Simulation summary

Calculations on PdB4 (space group R-3m) with r2SCAN yield a theoretical density of 6.044 g cm⁻³, an average distance from each atom to its closest neighbor of 1.777 Å, a lattice parameter a of 2.914 Å, a c lattice constant of 16.78 Å and a Pd-site bond length averaged over the 8 nearest neighbours of 2.307 Å.
As measured, CaGaN (phase not stated) has a density of 4.29 g/cm³ (tetragonal). With r2SCAN, we obtain for CaGaN (space group P42/mmc) a theoretical density of 4.085 g cm⁻³, an average distance from each atom to its closest neighbor of 2.148 Å, a lattice parameter a of 3.884 Å, a c lattice constant of 6.674 Å and a Ga-site bond length averaged over the 2 nearest neighbours of 1.942 Å.
With r2SCAN, we obtain for cubic RuSn (space group P213, #198) a theoretical density of 10.65 g cm⁻³, an average distance from each atom to its closest neighbor of 2.673 Å, a lattice parameter a of 5.156 Å and a Ru-site bond length averaged over the 13 nearest neighbours of 2.949 Å.
With r2SCAN, we obtain for monoclinic Al2Ir (space group C2/m, #12) a theoretical density of 9.404 g cm⁻³, an average distance from each atom to its closest neighbor of 2.571 Å, a lattice parameter a of 8.786 Å, a unit-cell edge length b of 2.858 Å, a c lattice constant of 7.500 Å and an angle between the a and c axes of the conventional cell of 112.6 deg.
With rVV10, we obtain for triclinic InGaTe2I2 (space group P1, #1) a theoretical density of 5.104 g cm⁻³, an average distance from each atom to its closest neighbor of 2.698 Å, an avg. distance from In to its 4 NNs of 2.845 Å and an avg. distance from Ga to its 4 NNs of 2.717 Å.
Experiment gives Hf0.5Ti0.5O2 (Pbcn) a density of 7.21 g/cm³. With r2SCAN, we obtain for monoclinic ordered Hf0.5Ti0.5O2 (space group P21/m, #11) a theoretical density of 7.497 g cm⁻³, an average distance from each atom to its closest neighbor of 1.970 Å, a lattice parameter a of 5.684 Å, a unit-cell edge length b of 3.374 Å, a c lattice constant of 7.163 Å and an angle between the a and c axes of the conventional cell of 110.5 deg.
With r2SCAN, we obtain for tetragonal Yb2ScInO (space group P4/mmm, #123) a theoretical density of 8.581 g cm⁻³, an average distance from each atom to its closest neighbor of 2.504 Å, a lattice parameter a of 4.726 Å, a c lattice constant of 4.522 Å and an Yb-site bond length averaged over the 2 nearest neighbours of 2.363 Å.
Calculations on Ti2PdSb3 (space group P-4m2) with r2SCAN yield a theoretical density of 7.730 g cm⁻³, an average distance from each atom to its closest neighbor of 2.823 Å, a lattice parameter a of 3.846 Å, a c lattice constant of 8.242 Å and a Ti-site bond length averaged over the 9 nearest neighbours of 2.896 Å.
With r2SCAN, we obtain for orthorhombic PbZnSe2 (space group Pmn21, #31) a theoretical density of 6.280 g cm⁻³, an average distance from each atom to its closest neighbor of 2.542 Å, a lattice parameter a of 4.125 Å, a unit-cell edge length b of 10.51 Å, a c lattice constant of 5.250 Å and a Pb-site bond length averaged over the 4 nearest neighbours of 3.026 Å.
With PBEsol, we obtain for monoclinic TaWMo2C4 (space group P2/m, #10) a theoretical density of 12.10 g cm⁻³, an average distance from each atom to its closest neighbor of 2.176 Å, a lattice parameter a of 5.333 Å, a unit-cell edge length b of 3.091 Å, a c lattice constant of 5.345 Å and an angle between the a and c axes of the conventional cell of 109.5 deg.
With r2SCAN, we obtain for Ti2HfC3 (space group Immm) a theoretical density of 7.829 g cm⁻³, an average distance from each atom to its closest neighbor of 2.191 Å, a lattice parameter a of 3.140 Å, a unit-cell edge length b of 4.453 Å, a c lattice constant of 9.411 Å and a Hf-site bond length averaged over the 6 nearest neighbours of 2.250 Å.
With r2SCAN, we obtain for K2HfF4BrCl (space group Cm) a theoretical density of 3.826 g cm⁻³, an average distance from each atom to its closest neighbor of 2.278 Å, a unit-cell edge length b of 6.068 Å, a c lattice constant of 5.130 Å, an angle between the a and c axes of the conventional cell of 93.45 deg and a mean shortest distance from Cl to any other atom of 2.487 Å.
In the lab, ScAlO3 (perovskite, Pnma) shows a density of 4.28 g/cm³. With r2SCAN, we obtain for rhombohedral ScAlO3 (space group R32, #155) a theoretical density of 3.959 g cm⁻³, an average distance from each atom to its closest neighbor of 1.954 Å, a lattice parameter a of 5.067 Å, a c lattice constant of 13.57 Å and a Sc-site bond length averaged over the 6 nearest neighbours of 2.108 Å.
With PBEsol, we obtain for tetragonal VAg3Cu2 (space group P4/mmm, #123) (remark: not the ground state; doubtful) a theoretical density of 9.720 g cm⁻³, an average distance from each atom to its closest neighbor of 2.691 Å, a lattice parameter a of 2.691 Å, a c lattice constant of 11.84 Å and an Ag-site bond length averaged over the 12 nearest neighbours of 2.724 Å.
Experiment gives SnP (hexagonal) a density of 4.98 g/cm³ (298 K). With r2SCAN+rVV10, we obtain for SnP (space group R3m) a theoretical density of 4.671 g cm⁻³, an average distance from each atom to its closest neighbor of 2.536 Å, a lattice parameter a of 3.921 Å, a c lattice constant of 23.98 Å and a Sn-site bond length averaged over the 4 nearest neighbours of 2.615 Å.
With r2SCAN, we obtain for tetragonal Mg4S2SeTe (space group P4mm, #99) a theoretical density of 3.658 g cm⁻³, an average distance from each atom to its closest neighbor of 2.570 Å, a lattice parameter a of 3.872 Å, a c lattice constant of 11.14 Å and a Mg-site bond length averaged over the 6 nearest neighbours of 2.760 Å.
With r2SCAN, we obtain for tetragonal Mo2CuRh (space group I4/mmm, #139) a theoretical density of 10.58 g cm⁻³, an average distance from each atom to its closest neighbor of 2.621 Å, a lattice parameter a of 3.707 Å, a c lattice constant of 8.188 Å and a Cu-site bond length averaged over the 12 nearest neighbours of 2.715 Å.
Calculations on tetragonal Fe2RuCd3 (space group P4/mmm, #123) with PBEsol yield a theoretical density of 9.812 g cm⁻³, an average distance from each atom to its closest neighbor of 2.724 Å, a lattice parameter a of 3.277 Å, a c lattice constant of 8.668 Å and a Cd-site bond distance averaged over the first neighbor shell of 2.872 Å.
In experiments on Sr2GaTaO6 (I4/m), a = 5.577 Å (X-ray powder diffraction). Calculations on tetragonal Sr2GaTaO6 (space group I4/m, #87) with r2SCAN yield a theoretical density of 7.070 g cm⁻³, an average distance from each atom to its closest neighbor of 2.111 Å, a lattice parameter a of 5.561 Å, a c lattice constant of 7.927 Å and a Ta-site bond length averaged over the 6 nearest neighbours of 1.979 Å.
Calculations on tetragonal Al8In (space group I4/mmm, #139) with r2SCAN yield a theoretical density of 3.595 g cm⁻³, an average distance from each atom to its closest neighbor of 2.792 Å, a lattice parameter a of 8.703 Å, a c lattice constant of 4.033 Å and an Al-site bond length averaged over the 12 nearest neighbours of 2.878 Å.
With r2SCAN, we obtain for rhombohedral LaAgO3 (space group R-3c, #167) a theoretical density of 7.265 g cm⁻³, an average distance from each atom to its closest neighbor of 2.165 Å, a lattice parameter a of 5.878 Å, a c lattice constant of 13.51 Å and an Ag-site bond length averaged over the 6 nearest neighbours of 2.111 Å.
With r2SCAN, we obtain for Ba2NaIn (space group Fm-3m) a theoretical density of 4.082 g cm⁻³, an average distance from each atom to its closest neighbor of 3.791 Å, a lattice parameter a of 8.755 Å and a Na-site bond length averaged over the 8 nearest neighbours of 3.791 Å.
With HSE06, we obtain for orthorhombic Ca2TaNO3 (space group Cmcm, #63) a theoretical density of 5.635 g cm⁻³, an average distance from each atom to its closest neighbor of 2.064 Å, a lattice parameter a of 11.57 Å, a unit-cell edge length b of 5.792 Å, a c lattice constant of 5.686 Å and a Ca-site bond length averaged over the 8 nearest neighbours of 2.608 Å.
With r2SCAN, we obtain for CsAlSi (space group P-6m2) a theoretical density of 3.183 g cm⁻³, an average distance from each atom to its closest neighbor of 2.963 Å, a lattice parameter a of 4.256 Å, a c lattice constant of 6.250 Å and a Cs-site bond length averaged over the 18 nearest neighbours of 4.069 Å.
Calculations on tetragonal TaSe4 (space group P4/mcc, #124) with PBEsol yield a theoretical density of 7.486 g cm⁻³, an average distance from each atom to its closest neighbor of 2.570 Å, a lattice parameter a of 5.894 Å, a c lattice constant of 6.345 Å and a Se-site bond length averaged over the 5 nearest neighbours of 2.781 Å.
With r2SCAN, we obtain for orthorhombic CsRb3H4Po4 (space group Imm2, #44) a theoretical density of 4.854 g cm⁻³, an average distance from each atom to its closest neighbor of 2.403 Å, a lattice parameter a of 6.160 Å, a unit-cell edge length b of 12.99 Å, a c lattice constant of 10.52 Å and an avg. distance from Rb to its 4 NNs of 3.277 Å.
Experimentally, GeSeTe (α) has a density of 5.6 g/cm³. With r2SCAN+rVV10, we obtain for monoclinic GeSeTe (space group C2/m, #12) a theoretical density of 5.979 g cm⁻³, an average distance from each atom to its closest neighbor of 2.609 Å, a lattice parameter a of 13.19 Å, a unit-cell edge length b of 3.654 Å, a c lattice constant of 6.992 Å and an angle between the a and c axes of the conventional cell of 113.0 deg.
Calculations on tetragonal B2CSe (space group I-42d, #122) with r2SCAN yield a theoretical density of 4.747 g cm⁻³, an average distance from each atom to its closest neighbor of 1.775 Å, a lattice parameter a of 4.321 Å, a c lattice constant of 8.439 Å and a Se-site bond length averaged over the 4 nearest neighbours of 2.094 Å.
With r2SCAN, we obtain for CaZnSi2 (space group R-3m) a theoretical density of 3.414 g cm⁻³, an average distance from each atom to its closest neighbor of 2.654 Å, a lattice parameter a of 4.197 Å, a c lattice constant of 15.46 Å and a Si-site bond length averaged over the 3 nearest neighbours of 2.502 Å.
With r2SCAN, we obtain for trigonal GaAu2Cu9 (space group P-3m1, #164) a theoretical density of 11.21 g cm⁻³, an average distance from each atom to its closest neighbor of 2.588 Å, a lattice parameter a of 5.246 Å, a c lattice constant of 6.437 Å and a Ga-site bond length averaged over the 12 nearest neighbours of 2.599 Å.
With r2SCAN, we obtain for cubic MgZrIrCu (space group F-43m, #216) a theoretical density of 9.469 g cm⁻³, an average distance from each atom to its closest neighbor of 2.765 Å, a lattice parameter a of 6.386 Å and a Cu-site bond length averaged over the 8 nearest neighbours of 2.765 Å.
Calculations on monoclinic In6N2AsPSb2 (space group Cm, #8) with PBEsol yield a theoretical density of 5.933 g cm⁻³, an average distance from each atom to its closest neighbor of 2.419 Å, a lattice parameter a of 22.09 Å, a unit-cell edge length b of 4.065 Å, a c lattice constant of 7.003 Å and an angle between the a and c axes of the conventional cell of 108.3 deg.